Computed values

When Mn₂B₂Si (space group Cmmm) ((001) biaxial strain, ε = -1.6%) is calculated with r²SCAN, the cell volume per atom is 8.2 Å³ per atom. We ran r²SCAN on In₂GaAs₃ (space group I4̄m2) and found that its cell volume per atom is 26.5 Å³ per atom. Measurements on unstrained HfSiO4 (I41/amd) find a volume of 10.73 Å³/atom (diffraction). When HfSiO₄ (space group I4₁/amd) (+0.5% axial strain in the [001] direction) is calculated with r2SCAN+rVV10, the cell volume per atom is 10.7 Å³ per atom. When BeSiB (space group F4̄3m) is calculated with r2SCAN+SOC, the cell volume per atom is 9.8 Å³ per atom. When Y₂AgSn (space group Fm3̄m) is calculated with PET-OMat-S (machine-learned potential), the cell volume per atom is 25.3 Å³ per atom. When Au₂SnS₃ (space group Cc) is calculated with PBEsol, the cell volume per atom is 22.8 Å³ per atom. We ran PET-MAD-S 1.6 (machine-learned potential) on MgPb₂SSe₂ (space group Cmc2₁) and found that its cell volume per atom is 27.6 Å³ per atom. We ran PBEsol on Ta₅Pd (space group Cmmm) and found that its cell volume per atom is 17.1 Å³ per atom. When ZrTaSi (space group I4/mmm) is calculated with r²SCAN, the cell volume per atom is 18.1 Å³ per atom. We ran LDA on Cu2CdSnTe4 (space group I-42m) (-0.8% uniaxial strain along [001]) and found that its cell volume per atom is 28.2 Å³ per atom. Experiment gives unstrained VB2 (P6/mmm) a volume of 7.93 Å³/atom (295 K, diffraction). When VB₂ (space group R3̄m) (+0.8% axial strain in the [0001] direction) is calculated with SevenNet-0 (machine-learned potential), the cell volume per atom is 8.6 Å³ per atom. When chalcopyrite CdSiP₂ is calculated with SCAN+rVV10, the cell volume per atom is 20.9 Å³ per atom. We ran PET-MAD-S 1.6 (machine-learned potential) on GaPSSe3 (space group P1) (+1% biaxial strain in the (001) plane) and found that its cell volume per atom is 26.0 Å³ per atom. When InY₂Ag (space group P4/mmm) is calculated with r2SCAN+SOC, the cell volume per atom is 25.2 Å³ per atom. We ran r²SCAN on LaCN₂Br (space group P2₁/m) and found that its cell volume per atom is 17.0 Å³ per atom. Experimentally, unstrained WO3 (P21/c) has a volume of 13.24 Å³/atom (diffraction). When WO₃ (space group Pbcm) (-0.75% axial strain in the [100] direction) is calculated with HSE06, the cell volume per atom is 13.8 Å³ per atom. When CGe₂Si₅ (space group R3m) is calculated with PBEsol, the cell volume per atom is 18.1 Å³ per atom. We ran PBEsol on La4Ni3PtBi4 (space group P-43m) and found that its cell volume per atom is 25.0 Å³ per atom. When Lu₂ZrN₃ (space group P3̄m1) is calculated with PBEsol, the cell volume per atom is 12.5 Å³ per atom. We ran r²SCAN on CsErS₂ (space group R3̄m) and found that its cell volume per atom is 28.7 Å³ per atom. When Hg6SeTe5 (space group P3m1) is calculated with r2SCAN0, the cell volume per atom is 33.6 Å³ per atom. Measurements on La2CuO4 (Cmce) find a volume of 13.63 Å³/atom (diffraction). When T′-phase La₂CuO₄ is calculated with HISS, the cell volume per atom is 14.2 Å³ per atom. When SbH (space group P21/m) is calculated with r2SCAN+D3(BJ), the cell volume per atom is 20.8 Å³ per atom. When Ca₃Al₂S₆ (space group R3) is calculated with PET-OMAD-S (machine-learned potential), the cell volume per atom is 24.3 Å³ per atom. We ran r2SCAN+rVV10 on Pb₂AlNbO₆ (space group Fm3̄m) and found that its cell volume per atom is 12.0 Å³ per atom. When Mg2PbSnTe4 (space group Pmm2) is calculated with LDA, the cell volume per atom is 28.6 Å³ per atom. In the lab, unstrained In2Ge2O7 (C2/m) shows a volume of 12.54 Å³/atom (diffraction). We ran PET-OMAD-S (machine-learned potential) on thortveitite-type In₂Ge₂O₇ ((001) biaxial strain, ε = +1.5%) and found that its cell volume per atom is 13.2 Å³ per atom. We ran PBEsol on KMgTlF₄ (space group I4mm) and found that its cell volume per atom is 15.5 Å³ per atom. We ran PBEsol on Mg₂LaInSi (space group I4mm) and found that its cell volume per atom is 23.4 Å³ per atom. We ran PBEsol on Ti2TaMo3 (space group Cmmm) (+2% uniaxial strain along [100]) and found that its cell volume per atom is 15.7 Å³ per atom. We ran LAK on AgGaGe₅ (space group P4/mmm) and found that its cell volume per atom is 20.6 Å³ per atom. When LiF₂ (space group P1̄) is calculated with PBEsol, the cell volume per atom is 11.1 Å³ per atom.